Crystal & Space group & Case & Method & Remark & Result & experimental value \\
\hline
tetratitanium heptaoxide (Ti₄O₇) & P-1, no. 2 & - & r2SCAN+D3 & - & ΔE_f -3.28 eV per atom & formation enthalpy = -3389.6 kJ/mol (298 K) \\
KI & Fm-3m & - & HSE06 & - & ΔE_f -1.63 eV per atom & formation enthalpy = -78.3 kcal/mol (NaCl type, 298 K) \\
FeO & Fm-3m & on the r2SCAN+U structure & G0W0@HSE06 & - & theoretical electronic band gap 2.41 eV & - \\
karrooite (magnesium dititanate) & Cmcm, no. 63 & - & RPBE & - & cell parameter a 3.772 Å; unit-cell edge length b 9.903 Å; length of lattice vector c 10.237 Å & a = 3.739, b = 9.719, c = 10.016 Å (powder XRD, on the paper's own axes) \\
C15 Al₂Sc & - & - & PBE0 & - & volume 18.0 Å³/atom & - \\
B19 PtTi & - & - & r2SCAN & in its own antiferromagnetic order & total magnetic moment per atom 0.00 μB per atom & - \\
titanite (calcium titanosilicate) & C2/c, no. 15 & - & r2SCAN+D4 & - & cell parameter a 6.549 Å; unit-cell edge length b 8.682 Å; length of lattice vector c 7.014 Å; lattice angle β 113.71 degrees & - \\
orthorhombic ZnSiN2 & Pna21 & - & vdW-DF-cx & - & volume 10.3 Å³/atom & - \\
cobalt triantimonide (CoSb₃) & Im-3, no. 204 & - & MS2 & - & stiffness matrix element C33 203 GPa; stiffness matrix element C44 54.7 GPa; stiffness matrix element C66 54.7 GPa & - \\
CeRu4Sb12 & Im-3 & - & RPBE & - & ΔE_f -0.31 eV per atom & - \\
huntite-type gadolinium ferroborate & - & - & r2SCAN+rVV10 & - & bulk elastic modulus 184 GPa & - \\
Rb2AgVS4 & Fddd & on the r2SCAN+rVV10 structure & G0W0@r2SCAN & - & theoretical electronic band gap 2.80 eV & - \\
LuPd₃ & Pm-3m, no. 221 & - & revPBE+D3 & - & cell parameter a 4.010 Å & a = 4.029 Å (diffraction) \\
ScRh3 & Pm-3m & - & HSE06 & - & volume 14.6 Å³/atom & volume = 14.83 Å³/atom (diffraction) \\
spinel magnesium chromite & - & - & PBE & - & theoretical smallest direct band-gap energy E_g,dir 1.77 eV & MgCr2O4 (Fd-3m): optical gap = 1.95 eV (nanostructure, diffuse reflectance) \\
Be₄H₂O₉Si₂ & Cmc2₁, no. 36 & - & MS2 & - & volume 8.9 Å³/atom & volume = 8.94 Å³/atom (diffraction) \\
rhombohedral Bi2Se3 & R-3m & - & vdW-DF3-opt2 & - & ΔE_f -0.38 eV per atom & formation enthalpy = -33.45 kcal/mol (298 K, thermochemical measurement) \\
HoPt₂ & Fd-3m, no. 227 & - & r2SCANh & - & volume 18.2 Å³/atom & volume = 18.19 Å³/atom (diffraction) \\
zinc-blende cadmium(II) sulfide & - & - & PBE+D3 & - & bulk elastic modulus 59 GPa & CdS (hexagonal, P63mc): bulk modulus = 59 GPa (polycrystal, 293 K) \\
rock-salt zirconium(III) nitride & Fm-3m, no. 225 & - & vdW-DF2 & - & stiffness matrix element C33 446 GPa; stiffness matrix element C44 105 GPa; stiffness matrix element C66 105 GPa & C44 = 138 GPa (rock salt) \\
CaCl2-type calcium dibromide & - & - & PBE0 & - & ΔE_f -2.24 eV per atom & formation enthalpy = -682.8 kJ/mol \\
rock-salt baria & - & - & PBE+D3 & - & stiffness matrix element C33 128 GPa; stiffness matrix element C44 34.5 GPa; stiffness matrix element C66 34.5 GPa & C44 = 34.4 GPa (rocksalt) \\
orthorhombic lanthanum gallium oxide & - & - & BEEF-vdW & - & aggregate shear modulus 74.3 GPa; E_iso 191 GPa; isotropic Poisson's ratio 0.285; stiffness matrix element C11 216 GPa; stiffness matrix element C12 97.2 GPa; stiffness matrix element C13 92.6 GPa & - \\
gallium chloride (GaCl₃) & C2/m, no. 12 & - & optB86b-vdW & - & cell parameter a 11.897 Å; unit-cell edge length b 6.825 Å; length of lattice vector c 6.950 Å; lattice angle β 125.46 degrees & - \\
BiGeRbS₄ & P2₁/c, no. 14 & - & HSE06+D3 & - & ΔE_f -0.76 eV per atom & - \\
Fe₂Mo₃O₈ & P6₃mc, no. 186 & structure optimized with r2SCAN+U & r2SCANh & - & theoretical electronic band gap 1.29 eV & band gap = 1.0 eV (polar hexagonal A2Mo3O8 (kamiokite type), single crystal, optical transmittance) \\
Pb3O4 & P42/mbc & - & r2SCAN0 & - & ΔE_f -1.10 eV per atom & formation enthalpy = -171.7 kcal/mol (red lead, 298 K) \\
half-Heusler lithium zinc phosphide & - & at the r2SCAN geometry & CAM-B3LYP & - & theoretical smallest direct band-gap energy E_g,dir 5.10 eV & - \\
CGeTi₂ MAX phase & - & - & MS2 & - & ΔE_f -0.88 eV per atom & - \\
Sr2CuO2Cl2 & I4/mmm & on the r2SCAN+D3 structure & HSE06 & on the structure from r²SCAN+D3, of the electrons alone, at long wavelengths & RI 1.94; n_max − n_min 0.135 & - \\
niter (nitrate of potash) & - & - & PBE0 & - & theoretical electronic band gap 5.91 eV & - \\
sodium iodide (NaI) & Fm-3m, no. 225 & - & PBE & - & Γ-point TO mode frequency 103 1/cm & zone-centre TO phonon = 116 cm⁻¹ (NaCl type, infrared absorption) \\